{"compound": "NiWO4", "space_group": "P2/c", "method": "r2SCAN+U", "density [g/cm³]": 7.91, "energy above competing phases [meV/atom]": -62}
{"compound": "Al3BaN4Na (01-1)", "space_group": "P-1", "method": "HSE06, as a correction to r2SCAN", "remark": "about 1.2 eV more on a face of like energy", "electron affinity by HSE06 [eV]": -0.98, "ionisation energy by HSE06 at the most stable face [eV]": 2.88}
{"compound": "rutile O2Ti (110)", "system": "on: cation", "method": "r2SCAN+U", "adsorption energy of NH3 on a metal or metalloid ion [eV]": -1.33}
{"compound": "InSe", "space_group": "Pnnm", "method": "r2SCAN+rVV10", "mean surface energy of the equilibrium shape [J/m²]": 0.52, "share of the equilibrium shape on its main form of face [%]": 47, "flatness of the equilibrium shape": 1.18, "elongation of the equilibrium shape": 1.39, "sphericity of the equilibrium shape": 0.92, "formation energy of a 5 nm particle [eV per atom]": -0.527}
{"compound": "Li4Mg10Na2O13", "space_group": "R-3m", "method": "r2SCAN+rVV10", "density [g/cm³]": 3.04, "energy above competing phases [meV/atom]": 74, "cohesive energy [eV/atom]": 4.78, "states at Fermi level [per eV per atom]": 0.13}
{"compound": "F2Ge3Se5", "space_group": "P2_1", "method": "HSE06+D3", "computed band gap [eV]": 2.29}
{"compound": "Hg4Mg8O11Ti8", "space_group": "R-3m", "method": "r²SCAN", "remark": "the magnetic order is undecided", "net moment [μB per atom]": 0.04}
{"compound": "MgPd2Sn", "space_group": "I4/mmm", "method": "r²SCAN", "shear modulus [GPa]": 40, "Young's modulus [GPa]": 109}
{"compound": "BaSe3", "space_group": "P-421m", "method": "r2SCAN+rVV10", "net moment [μB per atom]": 0.00}
{"compound": "Ca3PbS4", "space_group": "C2/m", "system": "start: r²SCAN", "method": "GW (G0W0 from r2SCAN)", "computed band gap [eV]": 3.71}
{"compound": "Ti6GaGe5Sb4Te2", "space_group": "Pmm2", "method": "r²SCAN", "shear modulus [GPa]": 49, "Young's modulus [GPa]": 112}
{"compound": "GaO12Ti3Tl9 (012)", "space_group": "P2_1", "method": "r²SCAN", "surface energy [J/m²]": 0.17}
{"compound": "Ba3Si4Te", "space_group": "I4/mcm", "method": "r²SCAN", "computed band gap [eV]": 1.03}
{"compound": "AlLa3O7Zn", "space_group": "P6_3", "method": "HSE", "computed least direct gap [eV]": 4.99}
{"compound": "CuNbS3", "space_group": "Pnma", "method": "r²SCAN", "net moment [μB per atom]": 0.00}
{"compound": "Be4N4SrYb", "space_group": "I422", "method": "HSE", "volume [Å³ per atom]": 11.2}
{"compound": "Au2BeO4", "space_group": "I4_1/a", "method": "r2SCAN+rVV10", "shear modulus [GPa]": 66, "Young's modulus [GPa]": 174}
{"compound": "As4BeSi2Zn", "space_group": "I-4", "method": "HSE", "computed band gap [eV]": 1.77}
{"compound": "AcSi", "space_group": "Cmcm", "method": "r2SCAN+rVV10", "density [g/cm³]": 7.47, "cohesive energy [eV/atom]": 4.98}
{"compound": "C5F2Y2Zr4 (0001)", "space_group": "R-3m", "method": "r2SCAN+rVV10", "work function [eV]": 4.10}
{"compound": "Mg4Sn11Te16 (100)", "space_group": "P4/mmm", "method": "r2SCAN+rVV10", "work function [eV]": 4.65}
{"compound": "Br2La (0001)", "space_group": "P-3m1", "method": "r2SCAN+D4", "surface energy [J/m²]": 0.08}
{"compound": "CoO4RhTl", "space_group": "P2_1/m", "method": "r²SCAN", "volume [Å³ per atom]": 13.6}
{"compound": "CaO4SiSr", "space_group": "P2_1/c", "method": "r2SCAN+rVV10", "density [g/cm³]": 4.08, "energy above competing phases [meV/atom]": 5, "cohesive energy [eV/atom]": 6.27, "measured": "CaO4SiSr (α'L, Pna21): density = 3.946 g/cm³ (X-ray density)"}
{"compound": "tetragonal H2Zr (101)", "method": "RPBE", "adsorption energy of H by RPBE [eV]": -0.16}
{"compound": "In2Li9N5", "space_group": "P-1", "method": "G0W0 with spin-orbit coupling", "computed band gap [eV]": 2.63}
{"compound": "CsK2Sb", "space_group": "F-43m", "method": "HSE06+D3", "energy of formation [eV per atom]": -0.46}
{"compound": "Ge2La3 (10-10)", "space_group": "R-3", "method": "r²SCAN", "surface energy [J/m²]": 0.85}
{"compound": "MoReB2", "space_group": "I41md", "system": "(110) surface", "method": "r²SCAN", "surface energy [J/m²]": 1.81}
{"compound": "AgCl", "space_group": "P6_3/mmc", "method": "rev-vdW-DF2", "density [g/cm³]": 4.72, "energy above competing phases [meV/atom]": 45, "measured": "AgCl (Fm-3m): density = 5.56 g/cm³ (single crystal, 293 K)"}
{"compound": "BeHgGe2As4", "space_group": "I-4", "method": "r2SCAN+rVV10", "energy of formation [eV per atom]": -0.08}
{"compound": "monoclinic La2MnNiO6", "method": "r2SCAN+U", "computed band gap [eV]": 1.79, "measured": "band gap = 1.4 eV"}